formula  space group  system  theory  remark  result  measured
Ga4TeSeS2  Cm  -1% biaxial strain in the (100) plane  HSE06+D3(BJ)  -  average volume per atom 23.5 Å^3/atom  -
MgCdHg2S4  P3m1, No. 156  -  Hartree-Fock  -  calculated minimum vertical band gap 7.523 eV  -
HfFeIrIn  F-43m, No. 216  -  PBEsol  without LO-TO splitting  maximum zone-center phonon frequency (no LO-TO splitting) 213 cm^-1  -
ScCuS2  P-421m  -  MS1  -  formation energy -1.32 eV per atom  -
MgAcGeBr  R-3m, No. 166  1 GPa  HSE06+D3(BJ)  -  average volume per atom 28.6 Å^3/atom  -
V3InO6  R3, No. 146  -  PBEsol  -  formation energy -2.07 eV per atom  -
Cs2KMoBr6  Fm-3m, No. 225  fixed Cs2KMoCl6 cell  HSE06  -  maximum local spin moment 2.338 Bohr magnetons  -
Cd2TiSe2S2  Fmm2, No. 42  -  PBEsol  -  bulk modulus B0 26 GPa  -
V2ZnCu  P4mm  -  PBEsol  -  formation energy 0.08 eV per atom  -
TiGe  Cmcm, No. 63  -  HSEsol  -  density of states within about 0.4 eV of the Fermi energy 0.360 states/eV per atom  -
CaCdOS  P63mc, No. 186  -  SG4  without LO-TO splitting  maximum zone-center phonon frequency (no LO-TO splitting) 538 cm^-1  -
Y3InN  Pm-3m, No. 221  (001) in-plane biaxial strain of +1.5%  PBEsol  -  ρλ along the c-axis 24.00 10⁻¹⁶ Ω m²; strain energy per atom 6.316 meV/atom; average of the two in-plane principal stresses (tension taken as positive) 3.005 GPa  -
Bi2Te2SeS  P-1  -  r2SCAN  -  average volume per atom 32.1 Å^3/atom  -
Au2RuBr6  R-3, No. 148  -  optB88-vdW  -  maximum local spin moment 0.238 Bohr magnetons  -
MgPb2SnS4  P2/m  -  r2SCAN  -  avg. distance from S to its 6 NNs 2.884 Å  -
In3AlSe6  R3, No. 146  -  PBEsol  -  lowest zone-centre optic mode frequency (negative when imaginary) 50.41 cm^-1  -
Sr2AlAsO6  Fm-3m, No. 225  -  PBEsol  -  lowest zone-centre optic mode frequency (negative when imaginary) 94.43 cm^-1; mean clamped-ion dielectric constant 4.189; static refractive index n(0) averaged over directions 2.047; birefringence (ne − no) 0.000  -
CaAlGa3O7  P1, No. 1  uniaxially strained by +1% along [010]  CHGNet 0.3.0 (machine-learned potential)  -  strain energy per atom 0.261 meV/atom; uniaxial stress σ (positive in tension) 0.607 GPa  -
AgTlSiSe4  I-4, No. 82  -  RS-DDH  -  calculated band-gap energy 1.30 eV  -
Cd3SnSe4  I-42m, No. 121  -  HSE06  -  density 5.133 g/cm^3; ⟨dNN⟩ 2.698 Å; unit-cell edge length a 6.308 Å; c 12.55 Å; average Sn-site bond length (4 nearest neighbors) 2.893 Å  -
CsRbHOCl  P1, No. 1  (001) in-plane biaxial strain of +1.5%  LDA  -  calculated band-gap energy 2.88 eV  -
Al3BAs3Sb  P3m1, No. 156  -  HSE06  doubtful: differences from other cells or methods may come from unequal k-meshes, smearings or other settings  lowest zone-centre optic mode frequency (negative when imaginary) 49.99 cm^-1  -
TiSn3O8  Immm, No. 71  -  r2SCAN  -  highest Γ-point phonon frequency of the simulation cell 772.4 cm^-1; ΔE_mix vs. P42/mnm SnO2 and P42/mnm TiO2 24.08 meV/atom  -
Heusler NbCo2Al  -  -  rSCAN  -  net magnetization 0.50 μ_B/atom  saturation moment per atom = 0.338 μB (at 4.2 or 5 K)
InGa3P3Sb  R3m, No. 160  -  GFN1-xTB (tight binding)  -  average volume per atom 24.4 Å^3/atom  -
BaSrGa4O8  P-31m, No. 162  -  HSE06+BSE  -  refractive index at λ = 589 nm from the Bethe–Salpeter equation 1.923  -
Ag2Cu  P4/mmm  -  HSE06  doubtful: it includes the strain energy of another functional's geometry  formation energy 0.06 eV per atom  -
InGa2Sb3  Cmc21, No. 36  -  r2SCAN  -  unit-cell edge length a 4.424 Å; b 22.95 Å; c 7.291 Å; density 5.558 g/cm^3; ⟨dNN⟩ 2.682 Å  -
ZrSe2  P63/mmc, No. 194  -  sX-LDA  doubtful: the gap is so narrow that the bands may be crossed or inverted  calculated minimum vertical band gap 1.083 eV  ZrSe2 (P-3m1): smallest direct gap = 1.61 eV
Sn5GeSi3C3  Cm  +2% biaxial strain in the (010) plane, other dimensions held  r2SCAN  -  ⟨dNN⟩ 2.254 Å; shortest Si–neighbor distance in the first coordination shell 2.351 Å; longest Si–neighbour distance in the first coordination sphere 2.671 Å  -
Mg2Cd4SeSTe4  Cm, No. 8  -  LDA  -  CBM effective mass 0.10 m_0  -
Zr2TiAg  P4/mmm  on the lattice of Zr2TiCu  HSE06  -  density of states within about 0.2 eV of the Fermi energy 0.601 states/eV per atom  -